Computed values

Within PBE, Li5O8V4 (#216) (remark: not the ground state) is found to have a ΔE_f of -2.09 eV per atom. CrMoN5W3 (#156) (+0.5% [0001] uniaxial strain) was studied in PBEsol, where its mean transverse normal strain equals -0.127 %. Ge2SbScTe5 (#156) was studied in revTPSS (remark: doubtful), where its electron effective mass equals 0.57 m₀. Pt2S8SnTi (#12) ((001) in-plane biaxial strain of +1.2%) was studied in GFN1-xTB (tight binding) (remark: doubtful: it relaxed to a cell whose proportions differ from the given one's by over 8%), where its electron effective mass equals 1.00 m₀. Within PBE, ordered Zr0.5Ti0.5Si (#59) is found to have a ΔE_f of -0.56 eV per atom. Within GFN1-xTB (tight binding), Ge3Si2Sn (#44) ((001) in-plane biaxial strain of +2.4%) is found to have a lowest ω_opt(Γ) (< 0 if imaginary) of 55.72 cm⁻¹. Within PBEsol, diamond cubic elemental tin (remark: without LO-TO splitting) is found to have a top zone-centre optical mode of 191 cm⁻¹. Measurements on Sn (diamond cubic (alpha-Sn), Fd-3m) find a highest zone-centre phonon of 198 cm⁻¹ (film, 300 K, Raman spectroscopy). In3GaAs3P (Amm2) was studied in MACE-MPA-0 (machine-learned potential), where its ΔE_f equals -0.26 eV per atom. Within MACE-MPA-0 (machine-learned potential), ordered Sr0.5Ca0.5O (#187) is found to have a ΔE_f of -2.85 eV per atom. Ga4In4SSe7 (#156) (under 8 GPa pressure) was studied in PBE+D3(BJ), where its calculated band gap equals 0.62 eV. Within WC, elemental bismuth (#141) is found to have a N(E) within ~0.2 eV of E_F of 0.526 states/eV per atom and a ⟨v_F⟩ of 14.75 10⁵ m/s. Within PBE+D3(BJ), ClNbP (#187) (under 1.5 GPa pressure) is found to have a N(E) within ~0.4 eV of E_F of 0.626 states/eV per atom.